{"compound": "triclinic ZnTiO3 (zinc metatitanate)", "space_group": "P-1", "system": "ε_biax = +2% in the (001) plane, all other strains zero", "method": "r²SCAN", "remark": "without LO-TO splitting", "highest Γ-point phonon frequency [cm^-1]": 841}
{"compound": "monoclinic Bi2CdTe2Se2", "space_group": "C2", "method": "r²SCAN", "mean atomic volume [Å³/atom]": 32}
{"compound": "cubic VFe", "space_group": "Pm-3m", "system": "-1% equibiaxial strain in (001)", "measured": "unstrained VFe (Pm-3m): saturation moment per atom 0.41 μB (saturation magnetisation)", "method": "DFT-LDA", "net spin moment [Bohr magnetons per atom]": 0.3}
{"compound": "CsHSe", "space_group": "P21/m", "method": "r²SCAN0", "calculated lowest direct band-gap energy E_dir [eV]": 4.627}
{"compound": "tetragonal ordered Mg3Ga0.5Al0.5", "space_group": "P4/mmm", "method": "HSE", "remark": "doubtful: it includes the strain energy of another functional's geometry", "formation energy from the elements [eV/atom]": 0.0}
{"compound": "Mg4ZnO5", "space_group": "I4/mmm", "method": "rigid-ion Morse (force field)", "mean atomic volume [Å³/atom]": 9}
{"compound": "tetragonal SnMnSr2O6", "space_group": "I4/m", "system": "ε_biax = +2.4% in the (001) plane, all other strains zero", "method": "AK13", "largest local spin magnetic moment μ_spin [μ_B]": 2.959}
{"compound": "tetragonal Al3Rh4Ti", "space_group": "I4/mmm", "method": "GGA-PBEsol", "mean atomic volume [Å³/atom]": 13}
{"compound": "AlB2-type zirconium boride", "system": "[1-100] axis strained uniaxially by -1.6%", "measured": "unstrained ZrB2 (P6/mmm): volume 10.18 Å³/atom (diffraction)", "method": "SCAN+rVV10", "mean atomic volume [Å³/atom]": 10}
{"compound": "γ-CuTi-type AgTi", "system": "uniaxially strained by +2.4% along [110], zero transverse strain", "method": "r²SCAN", "density of states within about 0.2 eV of the Fermi energy [states/eV per atom]": 0.388, "avg. Fermi velocity vF [10⁵ m/s]": 4.500, "energy relative to the unstrained structure [meV atom⁻¹]": 4.442, "applied uniaxial stress (σ > 0 for tension) [GPa]": 3.420}
{"compound": "tetragonal La2AsTe", "space_group": "P4/mmm", "method": "r²SCAN", "remark": "without LO-TO splitting", "highest Γ-point phonon frequency [cm^-1]": 172}
{"compound": "Rb2Ag2TiSe4", "space_group": "C222", "method": "MACE-MPA-0 (machine-learned potential)", "bulk modulus B0 [GPa]": 19}
{"compound": "tetragonal AlHf2", "space_group": "I4/mcm", "method": "r²SCAN", "density of states within about 0.4 eV of the Fermi energy [states/eV per atom]": 0.978, "max. Γ phonon freq. (computed cell) [cm^-1]": 410.0}
{"compound": "In2GaAlAs3P", "space_group": "Cm", "system": "-2% biaxial strain in the (001) plane", "method": "DD-RSH-CAM", "calculated lowest direct band-gap energy E_dir [eV]": 1.374}
{"compound": "Ti2TaCd", "space_group": "Fm-3m", "method": "MACE-MPA-0 (machine-learned potential)", "lowest optical phonon frequency at Γ (imaginary shown as negative) [cm^-1]": 126.3}
{"compound": "PdIn", "space_group": "P213", "method": "r²SCAN", "unit-cell parameter a [Å]": 5.228, "density ρ [g/cm3]": 10.28, "avg. NN distance rNN [Å]": 2.754, "smallest separation between any palladium atom and another atom [Å]": 2.754}
{"compound": "orthorhombic MoTiCN", "space_group": "Pmm2", "method": "HISS", "calculated band-gap energy [eV]": 0.0}
{"compound": "Cd2La2Sb2N", "space_group": "I4/mmm", "method": "GGA-PBEsol", "formation energy from the elements [eV/atom]": -0.7}
{"compound": "rhombohedral Bi3AsSe3Te3", "space_group": "R3m", "method": "rVV10", "formation energy from the elements [eV/atom]": -0.2}
{"compound": "Sr2Ga2Al2TeS7", "space_group": "Cm", "system": "+2.4% uniaxial strain along [100], other dimensions held", "method": "HSE", "calculated band-gap energy [eV]": 3.8}
{"compound": "SrBePH", "space_group": "P3m1", "system": "on the lattice of CaBePH", "method": "GGA-PBEsol", "remark": "without LO-TO splitting", "highest Γ-point phonon frequency [cm^-1]": 1456}
{"compound": "Nb2V2CN3", "space_group": "P2/m", "method": "r²SCAN", "average distance from the V site to its 6 nearest neighbors [Å]": 2.146}
{"compound": "trigonal BiNb2Cs3O9", "space_group": "P-3m1", "method": "GGA-PBEsol", "calculated band-gap energy [eV]": 0.4}
{"compound": "trigonal ordered Sn0.6Ge0.4Te2", "space_group": "P-3m1", "method": "rVV10", "remark": "without LO-TO splitting", "highest Γ-point phonon frequency [cm^-1]": 133}